DFT results

At the HSE06@PBE level, w-BN (space group P63mc) shows a calculated widest gap near the Fermi level of 6.532 eV and a calculated gap between filled and empty levels of 6.532 eV. Measurements on BN (phase not stated) find a band gap of 6.4 eV (300 K, indirect).

At the HSE06@PBE level, cubic gallium monophosphide shows a calculated widest gap near the Fermi level of 2.337 eV and a calculated gap between filled and empty levels of 2.337 eV. Experiment gives it a band gap of 2.26 eV (cubic, 300 K).

At the HSE06 hybrid DFT level, Ti substituting for In (next to 2 As and 2 P) in In2Ga4PAs5 (space group Pm) (1 in 4) (remark: doubtful) shows a calculated widest gap near the Fermi level of 0.951 eV.

According to HSE06@PBE, a neutral O monovacancy (V_O) (site 1 of 7) in monoclinic Mg4Zn3O7 (space group Cm) (28-atom cell) has a calculated widest gap near the Fermi level of 2.798 eV and a calculated gap between filled and empty levels of 2.798 eV.

At the HSE06+D3(BJ) level, zinc-blende aluminium arsenide shows a calculated widest gap near the Fermi level of 2.164 eV and a calculated gap between filled and empty levels of 2.164 eV. Measurements on it find a band gap of 2.23 eV (sphalerite, 298 K).

At the r2SCAN meta-GGA level, monoclinic Al3InGa2P3As3 (space group Cm) shows a calculated widest gap near the Fermi level of 1.757 eV and a calculated gap between filled and empty levels of 1.757 eV.

According to PBE+D4, Ag incorporated on the Mg sublattice (Ag_Mg) (site 1 of 3) in monoclinic Mg3PAs (space group Pm) (1 in 18) has a calculated widest gap near the Fermi level of 0.784 eV and a calculated gap between filled and empty levels of 0.000 eV.

At the GGA-PBE level, a sheet of CaH2O2 shows a calculated widest gap near the Fermi level of 3.685 eV and a calculated gap between filled and empty levels of 3.685 eV.

According to GGA-PBE, S incorporated on the N sublattice (S_N) in tetragonal ordered MgSn0.5Si0.5N2 (space group I-4) (6.25% S) has a calculated widest gap near the Fermi level of 1.570 eV and a calculated gap between filled and empty levels of 0.000 eV.

At the rVV10 level, monoclinic ordered Sn0.25Ge0.75Se0.75Te0.25 (space group Pm) shows a calculated widest gap near the Fermi level of 0.355 eV and a calculated gap between filled and empty levels of 0.355 eV.

According to vdW-DF-cx, Ga incorporated on the Zn sublattice (Ga_Zn) (site 3 of 4) in monoclinic ordered Mg0.2Zn0.8O (space group Cm) (1 in 12) has a calculated widest gap near the Fermi level of 0.976 eV and a calculated gap between filled and empty levels of 0.000 eV. When Mg0.2Zn0.8O (wurtzite, P63mc) is measured, the band gap is 3.58 eV (film, 300 K, UV-Vis transmittance and reflectance).

According to GGA-PBEsol, Hg incorporated on the In sublattice (Hg_In) (site 3 of 3) in rhombohedral ordered In1.5Ga0.5S3 (space group R3) (1 in 9) has a calculated widest gap near the Fermi level of 0.282 eV and a calculated gap between filled and empty levels of 0.000 eV.

At the HSE06@PBE level, a nanosheet of BiSbSe3 shows a calculated widest gap near the Fermi level of 1.096 eV and a calculated gap between filled and empty levels of 1.096 eV.

According to HSE06 hybrid DFT, a neutral O monovacancy (V_O) (site 2 of 2) in monoclinic MgC4H4O4 (space group C2) (26-atom cell) has a calculated widest gap near the Fermi level of 4.304 eV and a calculated gap between filled and empty levels of 4.304 eV.

At the GGA-PBE level, trigonal Zn3S2Se (space group P3m1) shows a calculated widest gap near the Fermi level of 1.913 eV and a calculated gap between filled and empty levels of 1.913 eV.

At the GFN1-xTB (tight binding) level, a neutral B monovacancy (V_B) (4-fold site) in trigonal B2NP (space group P3m1) (36-atom cell) shows a calculated widest gap near the Fermi level of 0.712 eV and a calculated gap between filled and empty levels of 0.000 eV.

According to GGA-PBEsol, Se incorporated on the N sublattice (Se_N) (next to 1 Si) in rhombohedral zinc silicon nitride (ZnSiN2) (space group R3m) (under -1.2% of biaxial strain in the (0001) plane (on the ordered crystal's own axes), 1 in 14) has a calculated widest gap near the Fermi level of 0.403 eV and a calculated gap between filled and empty levels of 0.000 eV.

According to HSE06@PBE, orthorhombic aluminum chloride oxide (AlOCl) (space group Pmmn) has a calculated widest gap near the Fermi level of 7.275 eV and a calculated gap between filled and empty levels of 7.275 eV.

According to r²SCAN+D3(BJ), a neutral Se monovacancy (V_Se) (site 1 of 2) in 3R-gallium monoselenide (under -1.5% of biaxial strain in the (0001) plane, 28-atom cell) has a calculated widest gap near the Fermi level of 0.883 eV and a calculated gap between filled and empty levels of 0.883 eV. In experiments on undoped GaSe (R3m), the band gap is 2.0 eV.

According to HSE06@PBE, N incorporated on the O sublattice (N_O) (site 3 of 8) in monoclinic silicon(IV) oxide (SiO2) (space group C2) (6.25% N) has a calculated widest gap near the Fermi level of 3.584 eV, a calculated gap between filled and empty levels of 2.892 eV, a net spin moment of the cell of 1 μB and a largest spin moment on one atom of 0.284 μB. When undoped SiO2 (amorphous, fused silica) is measured, the band gap is 8.9 eV.

At the GGA-PBEsol level, Se incorporated on the P sublattice (Se_P) in cubic trimagnesium diphosphide (Mg3P2) (space group Pn-3m) (25% Se) shows a calculated widest gap near the Fermi level of 0.415 eV and a calculated gap between filled and empty levels of 0.000 eV. Measurements on undoped Mg3P2 (Ia-3) find a band gap of 1.6 eV (approximate value).

At the PBE0@PBE level, a neutral Se-on-Te antisite (Se_Te) (next to 1 Bi and 2 Sb) in a sheet of ordered BiSbSe0.5Te2.5 (20-atom cell) shows a calculated widest gap near the Fermi level of 1.568 eV and a calculated gap between filled and empty levels of 1.568 eV.

At the GGA-PBEsol level, a neutral Se vacancy (3-fold site) in CdHg2Se3 (space group C2) (24-atom cell) shows a calculated widest gap near the Fermi level of 0.902 eV and a calculated gap between filled and empty levels of 0.902 eV.

At the PBE0 level, Sb incorporated on the Zr sublattice (Sb_Zr) in orthorhombic zirconium(IV) silicate (ZrSiO4) (space group Imm2) (under -1.5% of biaxial strain in the (110) plane (on the ordered crystal's own axes), 25% Sb) (remark: doubtful) shows a calculated widest gap near the Fermi level of 2.764 eV. Experimentally, undoped ZrSiO4 (body-centred tetragonal, I41/amd) has a band gap of 6.5 eV (approximate).

According to GGA-PBE, Ag incorporated on the Cd sublattice (Ag_Cd) in rhombohedral CdB2HfO6 (space group R-3) (1 in 4) has a calculated widest gap near the Fermi level of 3.379 eV and a calculated gap between filled and empty levels of 0.000 eV.

According to GGA-PBE, Ag incorporated on the Ge sublattice (Ag_Ge) in rhombohedral cesium tribromogermanate (space group R3m) (1 in 7) has a calculated widest gap near the Fermi level of 1.887 eV and a calculated gap between filled and empty levels of 0.000 eV.

At the HSE06 hybrid DFT level, a neutral I monovacancy (V_I) in cubic caesium iodide (32-atom cell) shows a calculated widest gap near the Fermi level of 3.702 eV, a calculated gap between filled and empty levels of 0.341 eV and a largest spin moment on one atom of 0.006 μB. In experiments on undoped CsI (Pm-3m), the band gap is 6.2 eV.

At the PBE0 level, a neutral In-on-Al antisite (In_Al) in tetragonal ordered In0.25Ga0.25Al0.5Sb (space group I-42m) (32-atom cell) shows a calculated widest gap near the Fermi level of 2.034 eV and a calculated gap between filled and empty levels of 2.034 eV.

According to PBE+D3(BJ), a neutral P-on-Al antisite (P_Al) (next to 4 P) in orthorhombic GaAl5AsP5 (space group Pmm2) (24-atom cell) has a calculated widest gap near the Fermi level of 0.504 eV and a calculated gap between filled and empty levels of 0.000 eV.

According to HSE06@PBE, wurtzite cadmium monosulfide (space group P63mc) has a calculated widest gap near the Fermi level of 2.219 eV and a calculated gap between filled and empty levels of 2.219 eV. Measurements on it find a band gap of 2.42 eV (wurtzite, at Γ).

At the HSE06 hybrid DFT level, trigonal BaMg2Bi2 (space group P-3m1) (under +1.5% of biaxial strain in the (0001) plane) shows a calculated widest gap near the Fermi level of 0.880 eV and a calculated gap between filled and empty levels of 0.880 eV.

According to GGA-PBEsol, a neutral S-on-Sn antisite (S_Sn) in trigonal ZrSnS4 (space group P-3m1) (24-atom cell) has a calculated widest gap near the Fermi level of 0.709 eV and a calculated gap between filled and empty levels of 0.709 eV.